First-principles data

When a neutral Al-on-Ga antisite (site 2 of 2) in Ga2AlAs3 [P3m1] (24-atom cell) is calculated with PBEsol+D3(BJ), the calculated widest gap near the Fermi level is 0.547 eV and the calculated gap between filled and empty levels is 0.547 eV.

We ran PBE+D3 on orthorhombic CaFCl [Pmmn] (ε_biaxial = +1.2%, strain plane (100)) and found that its calculated widest gap near the Fermi level is 5.774 eV and its calculated gap between filled and empty levels is 5.774 eV.

We ran r2SCAN on a cadmium dopant on a gallium site (site 3 of 3) in trigonal AlGaAs2 [P3m1] (site fraction 1/9) (remark: doubtful) and found that its calculated widest gap near the Fermi level is 1.202 eV.

When Hf4Ti2SiGeO16 [P-4m2] is calculated with PBEsol, the calculated widest gap near the Fermi level is 3.898 eV and the calculated gap between filled and empty levels is 3.898 eV.

We ran r2SCAN on a substitutional phosphorus impurity in trigonal sulfur [P3221] (site fraction 1/27) (remark: doubtful) and found that its calculated widest gap near the Fermi level is 1.360 eV. When undoped S (Fddd) is measured, the band gap is 2.5 eV.

When trigonal MoWS2Se2 [P3m1] (ε_biaxial = +1.5%, strain plane (0001)) is calculated with HSE06, the calculated widest gap near the Fermi level is 1.123 eV and the calculated gap between filled and empty levels is 1.123 eV. As measured, MoWS2Se2 (alloy, P63/mmc) has an optical gap of 1.74 eV (nanostructure, UV-Vis absorbance).

When perovskite barium zirconium sulfide is calculated with PBEsol, the calculated widest gap near the Fermi level is 0.921 eV and the calculated gap between filled and empty levels is 0.921 eV. Measurements on it find a band gap of 1.81 eV (distorted perovskite, ceramic, 300 K, photoluminescence).

We ran PBEsol on tetragonal ZnBe3O4 [I-42m] (ε_biaxial = +0.5%, strain plane (001)) and found that its calculated widest gap near the Fermi level is 4.372 eV and its calculated gap between filled and empty levels is 4.372 eV.

We ran PBE on a sulfur dopant on an arsenic site (site 3 of 4) in monoclinic AlGa4PAs4 [Cm] (site fraction 1/12) and found that its calculated widest gap near the Fermi level is 0.436 eV and its calculated gap between filled and empty levels is 0.000 eV.

We ran PBEsol on a fluorine dopant on an oxygen site (site 4 of 8) in monoclinic ZnMg3O4 [Cm] (12.5% F-doped) and found that its calculated widest gap near the Fermi level is 1.792 eV and its calculated gap between filled and empty levels is 0.000 eV.

We ran HSE06 on a neutral Mg interstitial in wurtzite MgSe [P63mc] (36-atom cell) and found that its calculated widest gap near the Fermi level is 2.509 eV and its calculated gap between filled and empty levels is 1.049 eV. As measured, undoped MgSe (zinc blende, F-43m) has a band gap of 4.05 eV (300 K).

When a neutral vacant silicon site (site 2 of 5) in monoclinic Si5GeN8 [Pm] (calculated in a cell of 28 atoms) is calculated with PBEsol (remark: doubtful: the cell isn't fully relaxed), the calculated widest gap near the Fermi level is 3.226 eV and the calculated gap between filled and empty levels is 0.000 eV.

When a zirconium dopant on a hafnium site (4-fold site) in tetragonal SnHf2SiO8 [I-4m2] (site fraction 1/4) is calculated with mBJ, the calculated widest gap near the Fermi level is 5.265 eV and the calculated gap between filled and empty levels is 5.265 eV.

We ran r2SCAN on a neutral O interstitial in zinc-blende CdSe [F-43m] (32-atom cell) and found that its calculated widest gap near the Fermi level is 0.784 eV and its calculated gap between filled and empty levels is 0.784 eV. When undoped CdSe (sphalerite, F-43m) is measured, the band gap is 1.7 eV (300 K, direct).

We ran HSE06 on ZrSiC2 [R3m] and found that its calculated widest gap near the Fermi level is 1.735 eV and its calculated gap between filled and empty levels is 1.735 eV.

When tetragonal KCsHCl [P4mm] is calculated with HSE06, the calculated widest gap near the Fermi level is 4.041 eV and the calculated gap between filled and empty levels is 4.041 eV.

When a neutral H interstitial in Cs2MnTe2 [C2/c] (30-atom cell) is calculated with r2SCAN, the calculated widest gap near the Fermi level is 1.599 eV and the calculated gap between filled and empty levels is 1.599 eV.

We ran HSE06@PBE on a neutral O vacancy (site 1 of 5) in LaAs3O9 [C2221] (26-atom cell) and found that its calculated widest gap near the Fermi level is 3.704 eV and its calculated gap between filled and empty levels is 3.704 eV.

When monoclinic Ta2YLaO8 [P2] is calculated with HSEsol, the calculated widest gap near the Fermi level is 5.450 eV and the calculated gap between filled and empty levels is 5.450 eV.

When monoclinic Mg2GeSiN4 [Pc] is calculated with LDA, the calculated widest gap near the Fermi level is 3.191 eV and the calculated gap between filled and empty levels is 3.191 eV.

We ran revPBE on a zinc dopant on a scandium site in tetragonal scandium phosphate [I-4] (site fraction 1/4) and found that its calculated widest gap near the Fermi level is 4.859 eV and its calculated gap between filled and empty levels is 0.000 eV. Measurements on undoped ScPO4 (I41/amd) find an optical gap of 7.0 eV (single crystal, excitonic).

We ran HSE06@PBE on a lithium dopant on a sodium site in cubic antiperovskite Na3OCl (site fraction 1/24) and found that its calculated widest gap near the Fermi level is 3.765 eV and its calculated gap between filled and empty levels is 3.765 eV.

We ran HSE06@PBE on a neutral vacant sulfur site in beta-potassium bismuth sulfide (calculated in a cell of 28 atoms) and found that its calculated widest gap near the Fermi level is 1.677 eV and its calculated gap between filled and empty levels is 1.677 eV. Experimentally, undoped KBiS2 (R-3m) has a band gap of 1.55 eV (powder, diffuse reflectance).

We ran HSE06 on an oxygen dopant on a fluorine site (next to 1 Co) in orthorhombic CoNaF4 [Cmmm] (25% O-doped) and found that its calculated widest gap near the Fermi level is 2.934 eV, its calculated gap between filled and empty levels is 2.934 eV, its net spin moment of the cell is 3 μB and its largest spin moment on one atom is 2.037 μB.